Calculations on CuGaPd2 [#225] with r2SCAN yield a heat of formation of -0.48 eV atom⁻¹.
With r2SCAN, we obtain for Al4AsB2P5 [#156] a calculated minimum direct energy gap of 0.969 eV.
Calculations on MgLaY [I4mm] (+1.12% shear strain between [110] and [001]) with PET-MAD-S 1.6 (machine-learned potential) yield a strain energy Es of 0.376 meV per atom and a τ of 0.310 GPa.
With TM, we obtain for HgInPS [#160] a heat of formation of -0.18 eV atom⁻¹.
Calculations on Cd2S3SeSn2 [#8] (in the unit cell of Sn2Pb2S3Se) with SevenNet-l3i5 (machine-learned potential) (remark: without LO-TO splitting) yield a highest Γ-point phonon frequency of 260 cm^-1.
With r2SCAN, we obtain for Tl3VO4 [Imm2] (+1.5% uniaxial strain along [100]) a strain energy Es of 0.695 meV per atom and a stress along the uniaxial loading direction (positive for tension) of 0.765 GPa.
Calculations on GePbS6Se2Zr2 [#8] with vdW-DF3-opt1 yield an electron effective mass of 0.52 m_0.
Calculations on SSe3TeZn5 [#8] with r2SCAN yield a heat of formation of -0.80 eV atom⁻¹.
Calculations on ReAlSn [P4/nmm] with LAK yield an electron effective mass of 0.48 m_0.
With PBEsol, we obtain for Ba2NbO6Sb [#12] a V/N of 15.1 Å³ per atom.
With HSEsol, we obtain for Ga3NPSb [#156] (P = 4 GPa) a V/N of 18.4 Å³ per atom.
With LDA+U, we obtain for In2Mg2Se6Zn [#1] a calculated VBM–CBM gap of 0.88 eV.
With PBEsol, we obtain for Bi2O2Se [#139] (+0.5% axial strain in the [100] direction) a minimum optical phonon frequency ω_min at the Γ point (imaginary modes negative) of 49.62 cm^-1, an average lattice thermal conductivity at 300 K of 2.530 W/(m·K), a lattice thermal conductivity κ⊥ (normal to c) at 300 K of 3.028 W/(m·K), a c-axis component of the lattice thermal conductivity tensor at 300 K of 1.534 W/(m·K) and an average lattice thermal conductivity of the isotopically pure crystal at 300 K of 2.547 W/(m·K). Experimentally, unstrained Bi2O2Se (I4/mmm) has a thermal conductivity of 1 W/(m K) (polycrystal, 295 K, measured total). Experimentally, unstrained Bi2O2Se (I4/mmm) has a thermal conductivity of 1.74 W/(m K) (single crystal, in the basal plane, 300 K, frequency-domain thermoreflectance) and a thermal conductivity of 0.92 W/(m K) (single crystal, along c, 300 K, frequency-domain thermoreflectance).
With HSE06, we obtain for AlCa2NO2 [#36] a calculated VBM–CBM gap of 3.55 eV.
With HISS+SOC, we obtain for AgHf4N2Zn [#187] a calculated VBM–CBM gap of 0.00 eV.
With GFN1-xTB (tight binding), we obtain for CuPt-ordered AlAs2Ga (P = 0.5 GPa) a V/N of 22.6 Å³ per atom.
Calculations on In2S2Se [Cc] with PBEsol yield a hole effective mass mh* harmonically averaged over directions of 0.467 m_0, a Hill-averaged shear modulus GH of 13.05 GPa, a Hill-averaged Young's modulus of 32.81 GPa, a Poisson's ratio (Voigt–Reuss–Hill average) of 0.257 and a vL (polycrystal) of 2.949 km/s.
Calculations on Ge2PtS6 [#12] with rVV10 yield a ρ of 4.874 g/cm3, a mean nearest-neighbour (NN) spacing of 2.413 Å, an a-axis lattice constant of 12.73 Å, a lattice parameter b of 3.544 Å, a cell length c of 8.316 Å and a β (conventional cell) of 104.6 °.
With r2SCAN, we obtain for Ru2Cu2Zn3Cd [Fmmm] (-1% biaxial strain in the (001) plane) a density of states within about 0.2 eV of the Fermi energy of 0.364 states/eV per atom, a strain energy Es of 2.385 meV per atom and an avg. in-plane stress (+ = tension) of -2.923 GPa.
Calculations on Ag2C [Fm-3m] with r2SCAN yield an a-axis lattice constant of 5.602 Å, a ρ of 8.605 g/cm3, a mean nearest-neighbour (NN) spacing of 2.426 Å and a mean bond length at the C site for 8-fold coordination of 2.426 Å.
Calculations on Ag3CaGa [#107] with r2SCAN yield a ρ of 6.861 g/cm3, a mean nearest-neighbour (NN) spacing of 2.705 Å, an a-axis lattice constant of 4.197 Å, a cell length c of 11.91 Å and a mean distance d_avg of the 18 nearest atoms from the Ca site of 3.519 Å.
With LDA, we obtain for H2O6P2Zr [#164] a heat of formation of -2.43 eV atom⁻¹.
With GFN1-xTB (tight binding), we obtain for AlGa2InP4 [#25] a V/N of 22.9 Å³ per atom.
Calculations on Cr7Nb [#139] with PBEsol yield a minimum optical phonon frequency ω_min at the Γ point (imaginary modes negative) of 162.7 cm^-1.